First-principles data

## Ti2Ga (I4/mcm)
PBE results
mean atomic volume: 16.7 A^3/atom
experimental value: Ti2Ga (P63/mmc): volume 16.15 Å³/atom (diffraction)

## Sr3Tm2S6 (R-3c)
HSE06 results
mean atomic volume: 24.8 A^3/atom

## BaCdOS (#62)
HSE06 results
calculated band gap: 3.06 eV

## K2AgAuCl6 (#14)
HSE06 results
calculated direct band gap: 1.04 eV

## Rb2LiAlF6 (#166)
HSE06 results
calculated direct band gap: 9.81 eV

## Cd2AuGaO4 (#164)
r2SCAN results
density: 8.67 g cm⁻³
signed distance to the hull of all other phases (positive above): 236 meV atom⁻¹
cohesive energy: 3.55 eV/atom
total density of states (TDOS) at EF: 0.146 per eV per atom

## Ba4Fe3ZrO12 (#204)
r2SCAN+U results
calculated band gap: 0.63 eV

## LaVTeO6 (#113)
r2SCAN+rVV10 results
mean atomic volume: 14.1 A^3/atom

## CsLiWO4 (#82)
r2SCAN results
mean atomic volume: 20.6 A^3/atom

## Ca2Ni3Mn2O12 (#12)
r2SCAN+U results
mean atomic volume: 11.4 A^3/atom

## K2SrI4 (#122)
HSE06 results
calculated direct band gap: 4.71 eV

## ThFe8Al4 (#139)
PBE results
density: 7.17 g cm⁻³
signed distance to the hull of all other phases (positive above): 3 meV atom⁻¹
cohesive energy: 4.81 eV/atom
total density of states (TDOS) at EF: 0.97 per eV per atom

## LiTl2WCl6 (#225)
r2SCAN+rVV10 results
density: 5.63 g cm⁻³
signed distance to the hull of all other phases (positive above): 53 meV atom⁻¹
cohesive energy: 3.57 eV/atom

## NiMn3S6 (#163)
r2SCAN results
E_form: -0.77 eV/atom

## Cs3RbTe2 (#26)
HSE06 results
calculated band gap: 2.58 eV

## TiVMn (#74)
PBEsol results
mean atomic volume: 13.2 A^3/atom